| crystal | symmetry | system | theory | result | lab value |
|---|---|---|---|---|---|
| tetragonal ordered BeSe₀.₅Te₀.₅ | #115 | - | SCAN | volume 19.7 Å³/atom | - |
| monoclinic Mg₃CdSSeTe₂ | #8 | at p = 1 GPa | LDA | calculated smallest direct gap 1.419 eV | - |
| monoclinic ScAlPAs | #8 | - | r²SCAN | mean electron effective mass 1.80 m_e | - |
| SbRh3 | Pm-3m | -1.2% biaxial strain in the (001) plane | GGA-PBEsol | density of states within about 0.2 eV of the Fermi level 0.596 states/eV per atom; mean Fermi velocity 3.242 10⁵ m/s; energy relative to the unstrained cell 4.934 meV/atom; mean in-plane stress, positive in tension -4.334 GPa | - |
| Ba2LuPO6 | Fm-3m | -0.8% biaxial strain in the (001) plane | PBEsol+D3(BJ) | volume 12.2 Å³/atom | - |
| trigonal In₂GaN₂As | #156 | - | HSE06 | bulk modulus 109 GPa | - |
| orthorhombic MgAl₂O₄ | #63 | under uniaxial strain of +2.25% in the [100] direction | PET-OMAD-S (machine-learned potential) | energy relative to the unstrained cell 5.804 meV/atom; uniaxial stress, positive in tension 9.449 GPa | - |
| cubic TiW | #227 | - | OFR2 | calculated band gap 0.00 eV | - |
| CdZn2Te3 | Cc | +1.5% biaxial strain in the (001) plane | SevenNet-l3i5+D3(BJ) (machine-learned potential) | volume 30.9 Å³/atom | - |
| rhombohedral InGaZnO₄ | #160 | - | RS-DDH | calculated band gap 3.43 eV | InGaZnO4 (R-3m): band gap = 3.27 eV (powder, optical gap) |
| BaBi2O4 | C2/m | -1.2% biaxial strain in the (100) plane | PET-OMAD-S+D3(BJ) (machine-learned potential) | energy relative to the unstrained cell 1.504 meV/atom; mean in-plane stress, positive in tension -1.187 GPa | - |
| tetragonal TiIrAg₂ | #123 | - | HSE12s | calculated band gap 0.00 eV | - |
| trigonal Mn₂FeHf₃Sb₆ | #162 | - | PBEsol+DMFT | largest lasting moment of a d shell in the paramagnet 3.580 μB; largest instantaneous moment of a d shell 3.720 μB | - |
| monoclinic Na₂YScSe₄ | #10 | - | MACE-MPA-0 (machine-learned potential) | bulk modulus 39 GPa | - |
| InGa3PAs3 | Pmm2 | - | vdW-DF3-opt1 | volume 23.5 Å³/atom | - |
| orthorhombic CaAlSi | #63 | - | HISS | density of states within about 0.2 eV of the Fermi level 0.302 states/eV per atom | - |